DFT results

beta-cristobalite-type GeO₂ in I4̄2d, (110) surface, film thickness 9.0 Å
functional: LDA
remark: doubtful: it includes the strain energy of another functional's geometry
surface energy: 1.62 J/m2

tetragonal Ta₂TiC₂Si in I4mm, neutral Si vacancy defect (VSi), periodic cell with 30 atoms
functional: HSE06
density of states within about 0.4 eV of the Fermi level: 0.298 states/eV per atom

trigonal CsPbTlBr₆ in P312, (112̄0) surface, film thickness 15.1 Å
functional: r2SCAN
electron affinity: 5.20 eV

trigonal La₂GeI₂ in P3̄m1
functional: HISS
electron effective mass: 0.34 m_e

MnP-type PdGe in Pnma
functional: PET-OMAD-S (machine-learned potential)
volume: 15.8 Å³/atom
lab value: volume 15.75 Å³/atom (diffraction)

cubic NaReF₆ in Fm3̄m, (001) surface, film thickness 4.2 Å
functional: PBEsol
surface energy: 0.09 J/m2

1T-ZrTe₂ in P3̄m1, substitutional Pb impurity at the Zr site (PbZr), Pb doping level: 25%
functional: HSE12s
density of states within about 0.4 eV of the Fermi level: 0.452 states/eV per atom

orthorhombic Sc₂ZrNiAu₂Al₃ in Amm2
functional: r2SCAN+rVV10
volume: 17.4 Å³/atom

double perovskite Ca₃TeO₆, substitutional P impurity at the O site (PO) (site 2 of 3), substituted fraction x = 1/24
functional: r2SCAN+D4
remark: doubtful: it includes the strain energy of another functional's geometry
substitution energy: 6.85 eV

Cd3SSeTe in P63mc, (10-10) surface, 11.3 Å film
functional: r2SCAN
surface energy: 0.25 J/m2

hexagonal Ag₂V₃S₆Te in P6̄2m
functional: r2SCAN
volume: 17.8 Å³/atom
lab value: volume 17.74 Å³/atom (293 K, diffraction)

hexagonal Nb₄AlC₂P in P6̄m2, substitutional Si impurity at the Al site (SiAl), substituted fraction x = 1/4
functional: rMS-RPBEl
remark: doubtful: it includes the strain energy of another functional's geometry
substitution energy: 0.14 eV

MnZn2WO6 in R3, neutral F interstitial, 40-atom cell
functional: WC
remark: not the ground state
net spin moment of the cell: 19 μB
largest spin moment on one atom: 4.485 μB

rhombohedral La₂Se₃ in R3̄c, (0001) surface, film thickness 6.5 Å
functional: MS0
remark: doubtful: it includes the strain energy of another functional's geometry
surface energy: 0.64 J/m2

rhombohedral ordered Ca₂NBr₀.₅I₀.₅ in R3̄m, (112̄0) surface, film thickness 7.4 Å
functional: r2SCAN
electron affinity: 1.70 eV

hexagonal Cr₄GeC₂As in P6̄m2, (112̄0) surface, film thickness 4.4 Å
functional: r2SCAN
magnetic moment: 0.69 μB/atom